Computed values

With DFT-PBEsol, we obtain for the (0001) hexagonal Mg₃YZn₃ surface [P6₃/m, hexagonal] (film thickness 6.8 Å) an electron work function of 3.86 eV.
With DFT (r2SCAN), we obtain for a vanadium dopant on a Ti site in cubic ordered BaZr₀.₅Ti₀.₅O₃ [Fm3̄m, cubic] (1 in every 4 substituted) (remark: doubtful: the run may have ended in a false, metastable or unconverged electronic or spin state) a substitution energy of 2.60 eV.
With r²SCAN+SOC, we obtain for the (100) tetragonal SnGe₄C surface [I4̄m2, tetragonal] (3.8 Å layer with hydrogen surface passivation) (remark: doubtful: it includes the strain energy of another functional's geometry) a surface energy γ relative to the bulk crystal and gas-phase H₂ of -0.058 J m⁻².
With DFT (r2SCAN), we obtain for orthorhombic ordered Sr₂Au₃Al₀.₅Ga₀.₅ [Fmm2, orthorhombic] a mean Al–neighbor distance (3 nearest neighbors) of 2.527 Å.
With rev-vdW-DF2, we obtain for monoclinic As₂S₂O [C2, monoclinic] a D_calc of 3.260 g/cm3, an average nearest-neighbor distance of 2.032 Å, a conventional unit cell angle β of 106.9 deg and a mean S–neighbor distance (2 nearest neighbors) of 2.308 Å.
With DFT-PBEsol, we obtain for the (0001) surface of MgIn2As2 [P63/mmc] (8.6 Å film) an electron work function of 4.01 eV.
With r²SCAN+D3(BJ)-ATM, we obtain for the neutral Ag_Cu defect (next to 2 Ag, 6 Cu and 4 Pd) in tetragonal Pd₂AgCu₅ [I4/mmm, tetragonal] (32 atoms per supercell, pure elements as reference) a formation energy E_f of 0.34 eV.
With r²SCAN+D3(BJ), we obtain for the Nb_Sc defect (site 1 of 2) in orthorhombic scandium(III) sulfide [Fddd, orthorhombic] (1 in every 16 substituted) (remark: doubtful: it includes the strain energy of another functional's geometry) a substitution energy of 3.08 eV.
Calculations on a sheet of SiBiTe3 [R-3] (1 layer) with sX-LDA yield a calculated min. direct gap of 2.077 eV. Measurements on bulk SiBiTe3 (R-3) find a band gap of 0.25 eV (infrared absorption edge).
With r²SCAN+SOC, we obtain for BaAuSn [P63/mmc] a mean density of states in a window of roughly ±0.2 eV centred on EF of 0.934 states/eV per atom.
Calculations on the (100) tetragonal Fe₈Pt surface [I4/mmm, tetragonal] (film thickness 8.6 Å) with vdW-DF2 yield an electron work function of 4.51 eV.
Calculations on Fe5B2 [Cmmm] with SevenNet-0 (machine-learned potential) yield a V/N of 9.8 Å^3/atom.
Calculations on a neutral H interstitial in Sn5Si2Ge7 [R3m] (42-atom cell) with DFT-PBEsol yield a mean density of states in a window of roughly ±0.4 eV centred on EF of 0.167 states/eV per atom.
With SCAN, we obtain for trigonal Ag₂Ti₂HfS₆ [P3̄1m, trigonal] a mean density of states in a window of roughly ±0.4 eV centred on EF of 0.566 states/eV per atom.
Calculations on the Ag_V defect in A15 V₃Sn (1 in every 24 substituted) with r²SCAN+SOC yield a substitution energy of 0.90 eV.
With DFT (r2SCAN), we obtain for monoclinic ordered HfZr₀.₂₅Ti₀.₇₅O [Cm, monoclinic] a calculated band gap of 0.00 eV.
Calculations on a (010) film of MnB4 (about 11 Å thick) with HISS yield a spin polarization around the Fermi energy of -5.94 % and a largest atomic spin magnetic moment of 2.442 μ_B.
Calculations on the neutral Cuᵢ defect in monoclinic calcium diselenite [C2/c, monoclinic] (32 atoms per supercell, pure elements as reference) with r²SCAN+D3(BJ)-ATM (remark: doubtful: it includes the strain energy of another functional's geometry) yield a formation energy E_f of 1.58 eV.
Calculations on monoclinic Fe₄ZnGa [C2/m, monoclinic] with DFT-PBEsol yield a longitudinal wave velocity of the polycrystalline aggregate of 5.632 km/s, a polycrystalline transverse sound velocity of 2.783 km/s and a Debye characteristic temperature from elastic data of 409.6 K.
Calculations on the Au_Ir defect in tetragonal ZrTaIr₂ [P4/mmm, tetragonal] (1 in every 16 substituted) with HSEsol yield a mean density of states in a window of roughly ±0.4 eV centred on EF of 0.518 states/eV per atom.
Calculations on monoclinic ordered In₀.₁₂₅Ga₀.₈₇₅P₀.₇₅As₀.₂₅ [Cm, monoclinic] with PBE0 yield a calculated largest gap near EF of 2.615 eV and a calculated energy separation between the highest filled and lowest empty states of 2.615 eV.
Calculations on the Pd_Pt defect in tetragonal ZrPtIn₅ [P4/mmm, tetragonal] (1 in every 4 substituted) with mBEEF yield a mean density of states in a window of roughly ±0.4 eV centred on EF of 0.428 states/eV per atom.
With hybrid DFT (HSE06), we obtain for the (110) surface of Ba2Ir3O8 [C2/m] (11.1 Å film) (remark: doubtful: it includes the strain energy of another functional's geometry) a surface energy σ of 0.74 J m⁻².
Calculations on the Sn_In defect (next to 2 As and 2 Te) in tetragonal AgIn₃As₂Te₂ [P4̄m2, tetragonal] (1 in every 12 substituted) with B1WC yield a largest atomic spin magnetic moment of 0.110 μ_B.